Calculated properties

potassium scandium bromide KScBr4 (#88) by r2SCAN meta-GGA => atomic volume 35.8 Å³/atom
mercury zinc iron sulfide HgZn2FeS4 (#115) by r2SCAN meta-GGA => computed band-gap energy 0.41 eV
Mg2BN2Cl (Imm2) by r2SCAN meta-GGA => atomic volume 14.0 Å³/atom [lab value: Mg2BN2Cl (Pbca): volume = 14.26 Å³/atom (diffraction)]
cesium lithium aluminum fluoride Cs2LiAlF6 (#166) by HSE06 hybrid DFT => computed direct band gap 9.62 eV
Yb2B3 (Cmcm), no spin by r2SCAN meta-GGA => elastic shear modulus 67 GPa, Young's modulus (Y) 155 GPa
La2RhI2 (R-3m) by r2SCAN+D3 => E_form -1.29 eV per atom
molybdenum nickel phosphide MoNiP (#62) by r2SCAN meta-GGA => mass per unit volume 8.46 g/cc, decomposition energy (negative if stable) 33 meV atom⁻¹, energy of cohesion 5.10 eV per atom, density of states at the Fermi level 0.70 per eV per atom [lab value: MoNiP (ordered Fe2P (C22) type, P-62m): density = 8.26 g/cm³ (measured density)]
Rb2PbBr2Cl4 (#139) by r2SCAN+rVV10 => atomic volume 30.7 Å³/atom
HgTlSi5As3 (#156) by r2SCAN+rVV10 => E_form 0.02 eV per atom
RbAuF4 (I4/mcm) by r2SCAN+rVV10 => atomic volume 18.2 Å³/atom [lab value: volume = 18.86 Å³/atom (diffraction)]
iron tungsten chloride FeWCl6 (#9) by r2SCAN+rVV10 => E_form -1.12 eV per atom
barium metasilicate (#62) by r2SCAN meta-GGA => atomic volume 16.1 Å³/atom
Ta5Ge3B (#193) by r2SCAN meta-GGA => E_form -0.50 eV per atom
sodium gadolinium iridium hydride NaGdIrH6 (#216) by a search for the full decomposition (r2SCAN), in part estimated by learned potentials => average E_des (full H2 desorption) 1.09 eV per molecule, total releasable H2 content by weight 1.60 %
thorium hafnium oxide ThHf2O6 (#136) by DFT (PBE) => E_form -3.49 eV per atom
sodium rhenate(VII) (#63) by DD-r2SCANH with spin-orbit coupling => energy by which the lowest direct gap exceeds the band gap with the DD-r2SCANH functional 0.00 eV
potassium aluminum tetrafluoride (#88) by DFT (PBE) => total magnetic moment per atom 0.00 μB/atom
KSiB3 (#166) by r2SCAN+rVV10 => mass per unit volume 2.58 g/cc, decomposition energy (negative if stable) -26 meV atom⁻¹, energy of cohesion 5.04 eV per atom
iron tin fluoride FeSn2F6 (#5) by r2SCAN+U => E_form -2.41 eV per atom
actinium copper oxide Ac2CuO4 (#139) by HSE06 hybrid DFT => max. atomic moment 0.68 μB, magnetic polarization J 0.00 T
rubidium gadolinium copper sulfide RbGd2CuS4 (#63) by DFT (PBE) => E_form -1.68 eV per atom
KNb(AsO4)2 (#148) by r2SCAN+rVV10 => mass per unit volume 3.91 g/cc, decomposition energy (negative if stable) 28 meV atom⁻¹, energy of cohesion 4.99 eV per atom
V3O7 (P21/m) by r2SCAN+U => atomic volume 15.3 Å³/atom
rubidium platinum telluride Rb2Pt3Te4 (#69) by r2SCAN+rVV10 => E_form -0.67 eV per atom